| crystal | symmetry | functional | result | experiment |
|---|---|---|---|---|
| ordered In0.5Ga0.5Te | R3m, #160 | HSE06 | calculated smallest direct gap 0.94 eV; calculated band-gap energy (incl. SOC) 0.76 eV | - |
| Ag2 Ge1 S2 | C2/m, #12 | HSE06 | calculated smallest direct gap 0.60 eV; ρ_calc 5.01 g/cm3 | - |
| As2 Ga1 Li1 Zn1 | P-4m2, #115 | HSE06 | calculated smallest direct gap 1.07 eV; calculated band-gap energy (incl. SOC) 0.97 eV | - |
| SrLaMgAsO6 | R3 | HSE06 | calculated smallest direct gap 5.24 eV; calculated band-gap energy (incl. SOC) 5.15 eV | - |
| ordered Mg0.5Zn0.5GaAlTeSe3 | P2, #3 | HSE06 | calculated smallest direct gap 2.45 eV; calculated band-gap energy (incl. SOC) 2.31 eV | - |
| Ni1 O2 Sr1 | Pnma, #62 | HSE06 | calculated smallest direct gap 3.98 eV; calculated band-gap energy (incl. SOC) 3.84 eV | - |
| ordered Zr0.75Ti0.25O2 | I-42m, #121 | HSE06 | calculated smallest direct gap 5.20 eV | - |
| Sr2NiSbO6 | I4/m | HSE06 | calculated smallest direct gap 2.02 eV | - |
| O9 Si4 Sr1 | C2, #5 | HSE06 | calculated smallest direct gap 6.57 eV; ρ_calc 2.82 g/cm3; ΔE vs. competing phases 43 meV per atom | - |
| BaSr2BiI3 | P4/mmm | HSE06 | calculated smallest direct gap 1.39 eV; calculated band-gap energy (incl. SOC) 1.02 eV; ρ_calc 4.65 g/cm3; ΔE vs. competing phases 18 meV per atom | - |
| ordered W0.5Mo0.5Se2 | Pm, #6 | HSE06+D3 | calculated smallest direct gap 1.78 eV; calculated band-gap energy (incl. SOC) 1.12 eV; ρ_calc 8.72 g/cm3; ΔE vs. competing phases 2 meV per atom | W0.5Mo0.5Se2 (monolayer, P63/mmc): optical gap 1.57 eV (monolayer, 300 K, photoluminescence); W0.5Mo0.5Se2 (alloy, P63/mmc): smallest direct gap 1.6 eV (80 K, reflectance) |
| CaMgSnS4 | P4122 | HSE06 | calculated smallest direct gap 2.65 eV | - |
| As1 Bi3 Te6 | R3m, #160 | HSE06+D3 | calculated smallest direct gap 0.45 eV; calculated band-gap energy (incl. SOC) 0.00 eV; ρ_calc 7.95 g/cm3; ΔE vs. competing phases 19 meV per atom | - |
| Ge1 Si2 | Imma, #74 | HSE06 | calculated smallest direct gap 1.52 eV; calculated band-gap energy (incl. SOC) 0.96 eV | - |
| O13 Sc2 Zr5 | R3, #146 | HSE06 | calculated smallest direct gap 5.64 eV; ρ_calc 5.53 g/cm3; ΔE vs. competing phases 44 meV per atom | O13 Sc2 Zr5 (R-3): density 5420 kg/m³ |
| ordered W0.5Mo0.5O3 | P1, #1 | HSE06 | calculated smallest direct gap 3.12 eV | - |
| GdPaO4 | I41/amd | HSE06 | calculated smallest direct gap 4.57 eV | - |
| ZrCl2 (zirconium dichloride) | P-1, #2 | HSE06 | calculated smallest direct gap 1.02 eV | - |
| Ag2GeF6 (silver hexafluorogermanate) | P321, #150 | HSE06 | calculated smallest direct gap 4.13 eV; calculated band-gap energy (incl. SOC) 3.98 eV; ρ_calc 4.64 g/cm3; ΔE vs. competing phases 5 meV per atom | - |
| La5Ir2O12 | C2/m | HSE06 | calculated smallest direct gap 0.83 eV | - |
| Ag1 Ga3 O10 V2 | R-3m, #166 | r²SCAN+rVV10 | calculated smallest direct gap 3.05 eV | - |
| As15 B2 F2 In15 S62 | P1, #1 | HSE06 | calculated smallest direct gap 2.49 eV | - |
| WSeS (tungsten sulfoselenide) | Pnnm, #58 | HSE06 | calculated smallest direct gap 2.02 eV; calculated band-gap energy (incl. SOC) 1.63 eV | WSeS (P3m1): optical gap 1.84 eV (film, 1 layer, photoluminescence band centre); WSeS (alloy, P63/mmc): optical gap 1.77 eV (1 layer, micro-photoluminescence peak) |
| As1 Be1 N3 Zn1 | Cc, #9 | HSE06 | calculated smallest direct gap 4.36 eV; calculated band-gap energy (incl. SOC) 4.36 eV; ρ_calc 5.35 g/cm3; ΔE vs. competing phases 102 meV per atom | - |